HSE06 hybrid DFT predicts that Bi₂CoNiO₆ in No. 99 has a net spin moment of 0.13 μB/atom.

HSE06 hybrid DFT gives SrPbZrSnO6 in I-4 a calculated direct gap Eg,dir of 4.542 eV.

PET-OMat-S (machine-learned potential) predicts that CoNi3Si8 in C2/m (+1% uniaxial strain along [010]) has an average volume per atom of 13.1 Å³/atom.

PET-MAD-S 1.6 (machine-learned potential) predicts that YGaAl₂N₄ in No. 156 (at the lattice parameters of InGaAl₂N₄) has a lowest optical-branch frequency at the BZ center (negative for an imaginary mode) of 53.82 cm^-1.

DFT (PBEsol) predicts that chalcopyrite AgInS₂ in No. 122 ((110) plane strained biaxially by -1%) has an average volume per atom of 23.6 Å³/atom. In experiments on unstrained AgInS2 (I-42d), the volume is 24.16 Å³/atom (diffraction).

DFT (PBE) predicts that NaFe2O3 in P-3m1 (+0.75% uniaxial strain along [1-100]) (remark: not the ground state) has an a of 3.084 Å, a c-axis lattice parameter of 7.880 Å, a ρ_calc of 4.699 g/cm³, an average nearest-neighbor distance of 2.134 Å, a distance from sodium to the closest atom in its first coordination shell of 2.401 Å and a distance from Na to its farthest first-shell neighbor of 2.409 Å. In the lab, unstrained NaFe2O3 (P-3m1) shows a = 3.047, c = 7.778 Å (diffraction).

DFT (PBEsol) predicts that Li₂Si₂O₅ in No. 37 ((001) plane strained biaxially by +2%) has a strain energy per atom of 4.591 meV atom⁻¹ and a mean in-plane stress σ∥ (positive = tensile) of 3.465 GPa.

DFT (PBEsol) predicts that ScBSe₃ in No. 119 has a near-Fermi-level density of states (DOS, window half-width ≈ 0.2 eV) of 0.249 states/eV per atom.

DFT-LDA predicts that CrVCN in P4/mmm (on the lattice of CrTiCN) has a near-Fermi-level density of states (DOS, window half-width ≈ 0.2 eV) of 0.949 states/eV per atom, a mean magnitude of the group velocity on the Fermi surface of 2.713 10⁵ m/s, a spin polarisation near the Fermi level of 17.29 % and a maximum local spin moment of 0.685 Bohr magnetons.

r2SCAN meta-GGA predicts that K₅Cd₂As₃ in No. 139 has a heat of formation of -0.38 eV atom⁻¹.

GFN1-xTB (tight binding) predicts that Ga5P2As2Sb in I-4m2 (+3.6% biaxial strain in the (001) plane, other dimensions held) has a strain energy per atom of 24.42 meV atom⁻¹ and a mean in-plane stress σ∥ (positive = tensile) of 4.106 GPa.

DFT-LDA gives Pb₂SeTe in No. 12 (remark: doubtful: it includes the strain energy of another functional's geometry) a heat of formation of -0.37 eV atom⁻¹.

DFT (PBE) gives Li₃SrInTe₄ in No. 215 an electron effective mass of 0.28 m_e.

PET-MAD-S 1.6 (machine-learned potential) predicts that Ga2NSb in P3m1 has an average volume per atom of 18.3 Å³/atom.

DFT (PBE) predicts that YFe₄Ge₂ in No. 58 has a maximum local spin moment of 2.260 Bohr magnetons. Experiment gives it an ordered moment of 0.63 μB (polycrystal, for Fe, 1.5 K, neutron powder diffraction).

DFT (PBEsol) predicts that Ge3Si3N8 in Pm (-0.5% uniaxial strain along [001]) has an orientationally averaged effective hole mass (harmonic average) of 1.201 m_e, a strain energy per atom of 0.266 meV atom⁻¹ and a uniaxial stress σ (positive in tension) of -1.180 GPa.